Crystal & Symmetry & Case & Theory & Remark & Result & lab value \\
\hline
tetragonal AgHg$_2$BTe$_4$ & I$\bar{4}$, no. 82 & - & r2SCAN meta-GGA & doubtful: the gap is so narrow that the bands may be crossed or inverted & computed E$_g$ 0.08 eV & - \\
cubic VZn$_3$ intermetallic & Pm$\bar{3}$m, no. 221 & - & DFT-LDA & - & N(E) within ~0.2 eV of E$_F$ 0.490 states/eV per atom; mean carrier speed at the Fermi energy 3.668 10⁵ m/s & - \\
trigonal MgZn$_5$Te$_6$ (magnesium zinc telluride) & P3m1, no. 156 & +1.6% biaxial strain in the (10-10) plane, other dimensions held & HSE06 hybrid DFT & - & computed E$_g$^dir 2.061 eV & - \\
trigonal In$_2$NAs & P3m1, no. 156 & - & PET-OMat-S (machine-learned potential) & - & mean atomic volume 22.3 Å3/atom & - \\
triclinic CdAlGaSe$_3$Te & P1, no. 1 & - & DFT (PBEsol) & - & computed E$_g$ 1.55 eV & - \\
tetragonal Cs$_5$AuO$_2$S & P4/mmm, no. 123 & - & SevenNet-l3i5 (machine-learned potential) & - & incompressibility 20 GPa & - \\
chalcopyrite zinc tin nitride & - & - & HSE06 hybrid DFT & - & computed E$_g$^dir 1.231 eV & - \\
orthorhombic MnCo intermetallic & Pmma, no. 51 & at 8 GPa & HSE12 & without LO-TO splitting & highest Γ-point phonon frequency 343 cm-1 & - \\
NiRe2O8 & P-3m1 & +3% biaxial strain in the (0001) plane, other dimensions held & DFT (PBEsol) & - & computed E$_g$ 1.50 eV & - \\
orthorhombic Hg$_2$STe & Pmn2$_1$, no. 31 & at 1.5 GPa & DFT-LDA & without LO-TO splitting & highest Γ-point phonon frequency 274 cm-1 & - \\
cubic CdLu$_3$N (cadmium lutetium nitride) & Pm$\bar{3}$m, no. 221 & - & TM & - & N(E) within ~0.2 eV of E$_F$ 0.769 states/eV per atom & - \\
orthorhombic bismuth arsenate (BiAsO$_4$) & Pbcn, no. 60 & - & r2SCAN meta-GGA & - & mean atomic volume 13.2 Å3/atom & BiAsO4 (P21/c): volume = 13.35 Å³/atom (diffraction) \\
cubic Ba$_2$RuAlO$_6$ (barium ruthenium aluminum oxide) & Fm$\bar{3}$m, no. 225 & - & HSE12 & not the ground state & mean atomic volume 12.1 Å3/atom & - \\
orthorhombic InGaB$_2$N$_4$ & Amm2, no. 38 & +3.6% uniaxial strain along [010] & r²SCAN+D3(BJ)-ATM & - & mean atomic volume 9.4 Å3/atom & - \\
La3SeS2 & P-3m1 & - & PET-OMAD-S (machine-learned potential) & - & formation energy per atom -2.00 eV per atom & - \\
hexagonal Sc$_2$Ni$_2$GeSi & P$\bar{6}$m2, no. 187 & - & PBEsol+U & - & computed E$_g$ 0.00 eV & - \\
AgTlSe & Pnma & -1.6% biaxial strain in the (010) plane & HSE06 hybrid DFT & - & longest Ag bond length in the first coordination shell 2.936 Å; out-of-plane strain normal to (010) 1.797 % & - \\
rhombohedral Ga$_3$C (gallium carbide) & R$\bar{3}$m, no. 166 & - & HSE06 hybrid DFT & - & N(E) within ~0.2 eV of E$_F$ 0.259 states/eV per atom; mean carrier speed at the Fermi energy 9.308 10⁵ m/s & - \\
Cd8S6TeSe & Pm & - & Stillinger-Weber (force field) & - & G$_{VRH}$ 36.35 GPa; Young's modulus E in the Hill approximation 90.06 GPa; Hill-averaged Poisson ratio 0.239; speed of sound (longitudinal, polycrystalline) 4.539 km/s; shear sound speed (polycrystalline) 2.659 km/s; Θ$_D$ (elastic) 295.5 K & - \\
Al3Tl2P3S3 & Pm & - & HSE06 hybrid DFT & without LO-TO splitting & highest Γ-point phonon frequency 511 cm-1 & - \\
Cr2Co & Fd-3m & -1% biaxial strain in the (111) plane & HSE06 hybrid DFT & - & computed E$_g$ 0.00 eV & - \\
rhombohedral GaAl$_3$SbAs$_3$ & R3m, no. 160 & - & PET-OMAD-S (machine-learned potential) & without LO-TO splitting & highest Γ-point phonon frequency 357 cm-1 & - \\
rhombohedral B$_4$PAsSb$_2$ & R3m, no. 160 & - & v2-sregTM & - & effective mass of electrons 0.32 m_0 & - \\
tetragonal BaYF$_5$ (barium yttrium fluoride) & P4/mmm, no. 123 & - & B1WC & - & computed E$_g$ 8.41 eV & - \\